Simulation summary

compound  symmetry  case  method  remark  cell volume per atom [Å³/atom]  expt.
hexagonal PI$_3$  P6$_3$  -  rev-vdW-DF2  -  38.5  -
tetragonal PbTiO$_3$  P4mm  -  PBEsol  -  12.6  volume = 12.66 Å³/atom (90 K, diffraction)
trigonal KAgI$_2$ (potassium silver iodide)  P$\bar{3}$m1  -  r²SCAN  -  35.5  -
rhombohedral ScGaN$_2$ (scandium gallium nitride)  R$\bar{3}$m  (0001)-plane biaxial strain: -0.5%  PET-OMat-S (machine-learned potential)  -  10.6  -
high quartz (SiO$_2$)  -  under uniaxial strain of +1% in the [11$\bar{2}$0] direction  non-SCC DFTB (tight binding)  -  13.1  unstrained SiO2 (P6222): volume = 13.23 Å³/atom (diffraction)
monoclinic Mg-Al compound MgAl  P2/m  under uniaxial strain of -0.5% in the [001] direction  MEAM (force field)  -  19.8  -
SbGaS2Te  Imm2  -  PBEsol  -  29.2  -
tetragonal BaPd$_2$PSb  P4mm  -  PBE  -  23.9  -
monoclinic GeSi$_2$  C2/m  -  GFN1-xTB (tight binding)  -  22.7  -
Au2BC2  I4/mmm  -  PBEsol  doubtful: it relaxed to a cell whose proportions differ from the given one's by over 8%  12.7  -
monoclinic InGaO3  C2/m  -  MACE-MPA-0+D3(BJ) (machine-learned potential)  -  12.6  InGaO3 (P63/mmc): volume = 11.42 Å³/atom (diffraction)
monoclinic Co-Ni-Al compound CoNiAl$_2$  P2/m  (010)-plane biaxial strain: +0.75%  MACE-MPA-0 (machine-learned potential)  -  12.4  -
alpha-LiH$_2$N  -  (110)-plane biaxial strain: -1.5%  PBEsol  -  7.5  unstrained LiH2N (I-4): volume = 8.13 Å³/atom (diffraction)
cuprite Cu$_2$O  -  -  PET-OMat-S (machine-learned potential)  -  13.1  volume = 12.96 Å³/atom (diffraction)
tetragonal MgZn$_4$O$_5$ (magnesium zinc oxide)  I$\bar{4}$m2  under uniaxial strain of -1.5% in the [001] direction  PBEsol  -  11.8  -
tetragonal Sc$_2$AlN$_3$ (scandium aluminum nitride)  I4/mmm  -  LDA  -  10.1  -
tetragonal LaAgTa$_2$O$_7$ (lanthanum silver tantalum oxide)  I$\bar{4}$m2  under uniaxial strain of +2% in the [110] direction  PET-MAD-S 1.6 (machine-learned potential)  -  14.8  -
tetragonal Ti$_2$CTe$_2$  I4/mmm  -  rev-vdW-DF2  -  22.3  -
hexagonal W$_5$MoN$_6$ (tungsten molybdenum nitride)  P$\bar{6}$m2  -  LDA  -  9.9  -
hexagonal InTe (indium telluride)  P$\bar{6}$m2  -  PBEsol+D3(BJ)  -  32.5  InTe (Fm-3m): volume = 29.22 Å³/atom (diffraction)
monoclinic GeSiN$_2$O  Cc  -  MACE-MPA-0 (machine-learned potential)  -  13.2  -
orthorhombic Sn$_2$GeSiO$_8$  Cmm2  under uniaxial strain of -1.5% in the [001] direction  PBE+D3(BJ)  -  10.5  -
1T-MoS$_2$  -  -  PBE+D3(BJ)  -  16.8  MoS2 (R3m): volume = 17.68 Å³/atom (diffraction)
rhombohedral Al$_2$CS  R3m  (0001)-plane biaxial strain: -1.2%  PBEsol  -  15.2  -